compound  space group  system  functional  remark  result  expt.
HfTaZr  No. 129  -  vdW-DF3-opt2  -  density of electronic states g(E) within roughly 0.2 eV on either side of the Fermi level 1.610 states/eV per atom  -
W2Ru7Co  P3m1  -  r2SCAN  -  density of electronic states g(E) within roughly 0.2 eV on either side of the Fermi level 0.857 states/eV per atom; spin polarization near E_F -3.31 %; largest local magnetic moment (spin contribution) 1.505 μ_B  -
W₂HfS₂Se₂Te₂  No. 156  -  r²SCAN+D3(BJ)  -  density of electronic states g(E) within roughly 0.2 eV on either side of the Fermi level 0.362 states/eV per atom  -
Sn₄CGe₃  No. 156  under +1.8% shear between [0001] and [11̄00]  rev-vdW-DF2  doubtful  density of electronic states g(E) within roughly 0.2 eV on either side of the Fermi level 0.261 states/eV per atom  -
MnCoNi₂Al₄  No. 123  -  r2SCAN  -  density of electronic states g(E) within roughly 0.2 eV on either side of the Fermi level 0.519 states/eV per atom  -
L12 TiPd₃  -  -2.4% isotropic strain within the (111) plane  optB88-vdW  doubtful: the average over energy may be far from the value at the Fermi level itself, and can even change the other way  density of electronic states g(E) within roughly 0.2 eV on either side of the Fermi level 0.579 states/eV per atom; average band velocity magnitude at E_F 2.163 10⁵ m/s  -
Cu2Cd2SSe3  Cmmm  -  PBEsol  -  density of electronic states g(E) within roughly 0.2 eV on either side of the Fermi level 0.488 states/eV per atom  -
Mn₂AlB₂ MAB phase  No. 65  -2.4% isotropic strain within the (100) plane  optB88-vdW  -  density of electronic states g(E) within roughly 0.2 eV on either side of the Fermi level 0.565 states/eV per atom; spin polarization near E_F 6.23 %; largest local magnetic moment (spin contribution) 0.179 μ_B  unstrained Mn2AlB2 (Cmmm): ordered moment = 0.71 μB (for Mn, 1.6 K, neutron powder diffraction)
TiSiP  No. 129  -  PBEsol  -  density of electronic states g(E) within roughly 0.2 eV on either side of the Fermi level 0.353 states/eV per atom; Voigt–Reuss–Hill shear modulus 97.73 GPa; VRH-averaged elastic modulus E 240.8 GPa; second-order elastic constant C11 294.9 GPa; second-order elastic constant C12 92.20 GPa; second-order elastic constant C13 67.83 GPa  -
Zr2InTe4  P2/m  -  WC  -  density of electronic states g(E) within roughly 0.2 eV on either side of the Fermi level 0.461 states/eV per atom  -
Nb2NiBi  P21/m  +1% biaxial strain in the (010) plane  r2SCAN  -  density of electronic states g(E) within roughly 0.2 eV on either side of the Fermi level 0.810 states/eV per atom; elastic strain energy 1.337 meV per atom; mean biaxial stress (tension positive) 1.010 GPa  -
HfTaGe  No. 129  pressure: 7.5 GPa  PBEsol  -  density of electronic states g(E) within roughly 0.2 eV on either side of the Fermi level 0.345 states/eV per atom  -
CrSi  P213  -  vdW-DF2  doubtful: the average over energy may be far from the value at the Fermi level itself, and can even change the other way  density of electronic states g(E) within roughly 0.2 eV on either side of the Fermi level 1.055 states/eV per atom  -
MnTe  I4/m  on the lattice of NiTe  PBEsol  -  density of electronic states g(E) within roughly 0.2 eV on either side of the Fermi level 0.678 states/eV per atom; spin polarization near E_F 2.89 %; second-order elastic constant C11 26.31 GPa; second-order elastic constant C12 112.0 GPa; second-order elastic constant C13 78.68 GPa; second-order elastic constant C33 149.4 GPa  -
MnGeO3  R32  -  AM05  not the ground state  density of electronic states g(E) within roughly 0.2 eV on either side of the Fermi level 0.111 states/eV per atom; spin polarization near E_F 92.34 %; largest local magnetic moment (spin contribution) 4.423 μ_B  MnGeO3 (orthopyroxene (enstatite type), Pbca): ordered moment = 4.27 μB (for Mn, 4.2 K, first Mn sublattice, neutron diffraction)
Zr₆Ge₂N  No. 162  -1% isotropic strain within the (112̄0) plane  PBEsol  -  density of electronic states g(E) within roughly 0.2 eV on either side of the Fermi level 0.761 states/eV per atom; elastic strain energy 1.375 meV per atom; mean biaxial stress (tension positive) -1.221 GPa  -